orthorhombic C (space group Fmmm), +1% uniaxial strain along [100] by optB88-vdW -> energy relative to the unstrained cell 2.776 meV/atom, uniaxial stress, positive in tension 10.01 GPa
tetragonal ordered Ag2Sb0.5As0.5 (space group P4mm), -1.5% uniaxial strain along [100] by DFT-PBE -> density of states within about 0.2 eV of the Fermi level 0.422 states/eV per atom, energy relative to the unstrained cell 0.414 meV/atom, uniaxial stress, positive in tension -0.446 GPa
hexagonal ZrNbN2 (space group P-6m2), +3.6% uniaxial strain along [11-20] by SCAN -> density of states within about 0.2 eV of the Fermi level 0.425 states/eV per atom, mean Fermi velocity 4.199 10⁵ m/s
hexagonal GeTe (space group P6_3mc) by MACE-MPA-0 (machine-learned potential) (remark: doubtful: it includes the strain energy of another functional's geometry) -> energy relative to the rocksalt structure 122.5 meV/atom
AuNi2Sn (space group P-6m2) by SevenNet-l3i5 (machine-learned potential) -> bulk modulus 142 GPa
MnP-type NiSi (space group Pnma), -0.5% biaxial strain in the (001) plane by DFT (LDA) -> calculated band gap 0.00 eV [experiment: unstrained NiSi (Pnma): band gap = 0 eV (a metal, no gap)]
monoclinic GaAl5N3P3 (space group Cm) by MACE-MPA-0 (machine-learned potential) -> formation energy -0.70 eV/atom
orthorhombic Ta2NbN3 (space group Imm2), -1.5% uniaxial strain along [010] by DFT-PBEsol -> longest distance from N to its first shell of neighbours 2.215 Å, mean transverse strain 0.280 %
Ta2MoCo9 (space group R-3m), +1.6% uniaxial strain along [0001], other dimensions held by DFT-PBEsol (remark: doubtful) -> energy relative to the unstrained cell 4.508 meV/atom
Sn5S3Se7 (space group P3m1), -1.5% biaxial strain in the (0001) plane by DFT (LDA) -> energy relative to the unstrained cell 4.412 meV/atom, mean in-plane stress, positive in tension -2.058 GPa
rhombohedral ordered Mg0.8Zn0.2O (space group R-3m), +3% biaxial strain in the (10-10) plane by SevenNet-l3i5+D3(BJ) (machine-learned potential) -> energy relative to the unstrained cell 15.89 meV/atom, mean in-plane stress, positive in tension 8.619 GPa
anti-K2NiF4-type Ba4Sb2O, -1.5% uniaxial strain along [110] by PBE+D3(BJ) -> volume 35.2 Å³/atom [experiment: unstrained Ba4Sb2O (I4/mmm): volume = 33.55 Å³/atom (diffraction)]
Ag2Sb2S3Te3 (space group Cm) by DFT-PBEsol (remark: doubtful) -> density of states within about 0.2 eV of the Fermi level 0.209 states/eV per atom
MgCdZnO3 (space group P3m1) by DFT-PBEsol -> lattice constant a 3.099 Å, lattice constant c 7.704 Å, density 6.481 g/cm³, mean distance to the nearest neighbour 2.166 Å, shortest distance from Mg to its first shell of neighbours 2.123 Å, longest distance from Mg to its first shell of neighbours 2.137 Å
tetragonal ZrS2 (space group P4_2/nmc) by DFT-PBEsol -> volume 20.0 Å³/atom
rhombohedral Al4C3, +3% biaxial strain in the (0001) plane by DFT-PBEsol -> volume 12.1 Å³/atom [experiment: unstrained Al4C3 (R-3m): volume = 11.42 Å³/atom (diffraction)]